Comparing methods with experiment: lattice constant c

beta-WSi2
- calculated, r2SCAN meta-GGA: 6.612 Å
- calculated, GGA-PBE: 6.646 Å
- calculated, GGA-PBEsol: 6.605 Å
- experiment: 6.415 Å (hexagonal C40, metastable phase)
- experiment: 6.414 Å (hexagonal)

YbOs2 (P63/mmc)
- calculated, r2SCAN meta-GGA: 8.69 Å
- experiment: 8.69 Å (MgZn2 type (C14))

TlBiTe2 (R-3m)
- calculated, r2SCAN-L: 24.05 Å
- calculated, r2SCANh: 23.87 Å
- calculated, r2SCAN meta-GGA: 23.83 Å
- calculated, HSE06 hybrid DFT: 23.76 Å
- calculated, PBE0: 23.94 Å
- calculated, GGA-PBEsol: 23.09 Å
- calculated, DFT-LDA: 22.65 Å
- calculated, GGA-PBE: 23.94 Å
- experiment: 23.12 Å (X-ray diffraction)
- experiment: 23.116 Å (CsCl2I type)

LaTe2 (P4/nmm)
- calculated, r2SCAN+D3(BJ): 9.211 Å
- experiment: 9.176 Å (diffraction)
- experiment: 9.12 Å (Fe2As structure)
- experiment: 9.128 Å (Cu2Sb type)

DyRu3B2 (P6/mmm)
- calculated, GGA-PBEsol: 2.981 Å
- experiment: 3.016 Å (hexagonal CeCo3B2 type)
- experiment: 3.011 Å (diffraction)

Sr2CoOsO6 (I4/m)
- calculated, r2SCAN meta-GGA: 8.021 Å
- calculated, GGA-PBEsol: 7.896 Å
- experiment: 7.956 Å (double perovskite)

O3-NaRuO2
- calculated, GGA-PBE: 15.98 Å
- experiment: 16.493 Å (diffraction)

KRh2As2 (I4/mmm)
- calculated, r2SCAN meta-GGA: 13.44 Å
- experiment: 13.267 Å